Calculated properties

Cs₄Zn₃F₁₀ (Cmce, orthorhombic) by r2SCAN => heat of formation -2.82 eV per atom
lutetium(III) oxide (Ia-3, cubic) by r2SCAN+U, at the ground state's structure => estimated depth of the Ce³⁺ 5d level below the conduction band edge 0.53 eV
PbMg₃Zn₂₀O₂₄ (R3, rhombohedral), Li atom occupying a Zn lattice site (Li_Zn) by the study of a defect (r2SCAN, against HSE06's band edges) => impurity formation energy for a Fermi level at the center of the band gap -0.24 eV
La2NiN (Cmcm), (010) surface by r2SCAN (remark: on the LaN side of (010), nearest to La and N) => r2SCAN dissociative adsorption energy of CH₄ (adjacent fragments) 0.28 eV
Ti6VMnC8 (P2/m) by r2SCAN => maximum on-site magnetic moment 2.43 μB, μ_0M_s 0.00 T, unsigned degree of spin polarisation at EF 0.00 %, energy of the lowest non-ferromagnetic order relative to the ferromagnetic state -16.5 meV per magnetic atom
Sc3Hf3Hg2PbB8N (P3m1) by r2SCAN => magnetic moment 0.00 μ_B/atom
TiNiAu (P4/nmm), (111) surface, no spin by r2SCAN+rVV10 => specific surface energy 1.97 J/m^2
Lu4BiTa11O36 (P-1) by r2SCANh => magnetic moment 0.00 μ_B/atom
orthorhombic inverse perovskite Ca₃SiO (Pnma, orthorhombic) by HSE06 => calculated electronic band gap 0.64 eV [experimental value: band gap 0.87 eV (powder, diffuse reflectance)]
CuBe₂InSe₄ (I-4, tetragonal) by HSE06 => volume per atom 20.5 Å3/atom
PbTiGeO₆ (P2₁/c, monoclinic) by r2SCAN+rVV10 => modulus of rigidity (G) 82 GPa, modulus of elasticity 215 GPa
ZnAlMoO₄ (P-4m2, tetragonal), (110)-oriented surface by r2SCAN (remark: may be polar) => specific surface energy 1.68 J/m^2
Sc₂Nb₂N₅H (C2, monoclinic) by r2SCAN => bulk modulus B 210 GPa
Nb₂CSe₂ (R-3m, rhombohedral) by r2SCAN+rVV10 => interlayer sliding barrier 2.86 meV Å⁻², interlayer sliding barrier (at the harder gap if there are two) 2.86 meV Å⁻²
Fe(NO3)2 (P21/c), (011) surface by r2SCAN+U+rVV10 => specific surface energy 0.40 J/m^2
CuAu₂TaTe₄ (Pma2, orthorhombic) by r2SCAN+rVV10 => D_calc 8.40 g cm⁻³, energy above the lowest-energy combination of other phases 3 meV/atom, cohesion energy 4.00 eV per atom
CsBa₂Nb₃O₁₀ (P4/mmm, tetragonal) by an optimally tuned hybrid with spin-orbit coupling => calculated electronic band gap 3.22 eV [experimental value: optical gap 3.25 eV (with about 10% of Ba₃Nb₅O₁₅ in the sample, at an unstated temperature, by diffuse reflectance, on a powder)]
YAuO₃ (Pbcm, orthorhombic), neutral vacancy on the O sublattice (V_O) by r2SCAN => total magnetic moment change ΔM upon vacancy formation 0.00 μB
V₅O₁₂ (P-1, triclinic) by r2SCAN => D_calc 2.90 g cm⁻³, energy above the lowest-energy combination of other phases 28 meV/atom, cohesion energy 5.86 eV per atom
Ru₄Zn₂Si₃ (R-3m, rhombohedral), (0001)-oriented surface by r2SCAN (remark: on (0001), nearest to Ru and Zn) => DFT-r2SCAN reaction barrier for H₂ dissociation starting from the free molecule and clean surface 0.09 eV, TS energy for H₂ bond scission calculated with the r2SCAN meta-GGA 0.09 eV
TiCrIn5 (Cmmm) by r2SCAN => D_calc 7.38 g cm⁻³, cohesion energy 2.98 eV per atom, DOS at the Fermi level 0.55 per eV per atom
Li₃Ba₃CaLuHfO₉ (C222₁, orthorhombic), (110)-oriented surface by G0W0@r2SCAN, with the vacuum from r2SCAN => quasiparticle ionisation energy (IE) from G_0W_0 5.21 eV, EA (G0W0) -0.05 eV
SrTh₃Sb₂ (P4/nmm, tetragonal) by r2SCAN+rVV10 => heat of formation -0.82 eV per atom
tetragonal scheelite bismuth orthovanadate by HSE06 => calculated minimum direct energy gap 3.49 eV, D_calc 7.09 g cm⁻³, energy above the lowest-energy combination of other phases 25 meV/atom [experimental value: BiVO4 (pucherite, Pbcn): density 6.57 g/cm³ (calculated from X-ray cell)]